HSE06 predicts that aluminum arsenate (P21) has a computed band gap of 6.29 eV.
LDA gives CdGe2O2Br2 (C2/m) a formation energy of -1.17 eV/atom.
SevenNet-l3i5+D3(BJ) (machine-learned potential) gives ordered Na1.5Li0.5Te (P-4m2) (remark: without LO-TO splitting) a highest zone-center phonon of 249 cm-1.
r²SCAN+SOC predicts that Ca3Sn (Pm-3m) has a formation energy of -0.52 eV/atom.
r²SCAN gives GaAl3N2P2 (Cmm2) a density of states within about 0.2 eV of the Fermi level of 0.075 states/eV per atom.
PBEsol gives Al2PSb (P3m1) (+3% biaxial strain in the (0001) plane) an energy relative to the unstrained cell of 18.55 meV/atom and a mean in-plane stress, positive in tension of 3.877 GPa.
r²SCAN predicts that GaAl3AsSb3 (P3m1) (+1.2% uniaxial strain parallel to [0001]) has a lattice constant a of 4.263 Å, a lattice constant c of 14.25 Å, a density of 4.376 g/cm³, a mean distance to the nearest neighbour of 2.599 Å, a shortest distance from Al to its first shell of neighbours of 2.492 Å and a longest distance from Al to its first shell of neighbours of 2.696 Å.
r²SCAN+rVV10 gives Ba3P2O2Se6 (P-3m1) (remark: doubtful) a hole mass (harmonic mean over directions) of 0.616 m_e.
r²SCAN+rVV10 predicts that TiAuGa2 (P4/mmm) has a density of states within about 0.2 eV of the Fermi level of 0.451 states/eV per atom and a mean Fermi velocity of 5.250 10⁵ m/s.
HSE06 gives Ru2NiAl3 (Cmmm) a volume of 12.7 Å³/atom.
HISS predicts that BaRuPb2O6 (R-3) has a density of states within about 0.2 eV of the Fermi level of 0.118 states/eV per atom, a spin polarisation near the Fermi level of 100 % and a largest spin moment on one atom of 1.800 μB.
vdW-DF gives 4H-zinc sulfide (P63mc) (-1% uniaxial strain parallel to [0001]) a computed band gap of 2.17 eV. As measured, unstrained ZnS (4H, P63mc) has a band gap of 3.85 eV.
PET-OMAD-S (machine-learned potential) gives φ-AgIn2 ((110)-plane biaxial strain: -1.5%) a volume of 21.5 Å³/atom. As measured, unstrained AgIn2 (I4/mcm) has a volume of 22.17 Å³/atom (diffraction).
LDA (VWN) predicts that Sc2C (R-3m) has a density of states within about 0.4 eV of the Fermi level of 0.799 states/eV per atom.
PBEsol predicts that NiCu7 (Fm-3m) has a volume of 11.2 Å³/atom.
HISS gives LaZnSi (I41md) a bulk modulus of 83 GPa.
WC predicts that AgCu7 (Fm-3m) has a density of states within about 0.2 eV of the Fermi level of 0.318 states/eV per atom.
HSE06+D3(BJ) gives chlorine azide (Cmc21) a formation energy of 0.75 eV/atom.
evGW@r²SCAN predicts that B4P3N (Imm2) has a computed band gap of 1.11 eV.
PBEsol predicts that NiGa2Se4 (P-42m) has an elastic constant C13 of 35.15 GPa, an elastic constant C33 of 59.16 GPa, an elastic constant C44 of 27.36 GPa, a largest spin moment on one atom of 0.908 μB, a Poisson's ratio (Hill average) of 0.300 and a longitudinal speed of sound in a polycrystal of 3.615 km/s.
r²SCAN predicts that CsIrS2 (R-3m) has a lowest optical phonon at the zone centre (negative if imaginary) of 62.15 cm⁻¹, a mean electronic relative permittivity of 8.231 and a long-wavelength refractive index (mean over directions) of 2.869.
PBEsol+D3(BJ) gives RbCd4P2As (R-3m) ((0001)-plane biaxial strain: +1.5%) a volume of 24.4 Å³/atom.
HSE06 predicts that Mo5Cu (P4/mmm) has a computed band gap of 0.00 eV.
PET-OMAD-S (machine-learned potential) gives SnCd4Se2Te3 (R3m) a lowest optical phonon at the zone centre (negative if imaginary) of 31.38 cm⁻¹.
r²SCAN predicts that ordered MnSb0.2As0.8 (Immm) (remark: without LO-TO splitting) has a highest zone-center phonon of 254 cm-1.
r²SCAN gives CdHg2Zn2Se5 (R3m) ((0001)-plane biaxial strain: +2.4%) a lowest optical phonon at the zone centre (negative if imaginary) of 18.31 cm⁻¹.
PBEsol predicts that Lu3TaO7 (C2221) (with the lattice vectors of La3TaO7) has a lowest optical phonon at the zone centre (negative if imaginary) of -84.88 cm⁻¹, a mean electronic relative permittivity of 4.517 and a long-wavelength refractive index (mean over directions) of 2.125.
r²SCAN+rVV10 gives In2TeSe (R3m) an electron effective mass of 0.09 m_e.
PBEsol predicts that CaH4O2BrCl (Imm2) has a volume of 17.5 Å³/atom.
r²SCAN-L predicts that pentacopper silicide (P-62m) has a density of states within about 0.2 eV of the Fermi level of 0.322 states/eV per atom.
PBEsol gives AgHf2Ti (P4/mmm) an elastic Debye temperature of 264.7 K.
vdW-DF2 gives LaAgSe2 (P2/m) (remark: doubtful) an electron effective mass of 0.40 m_e.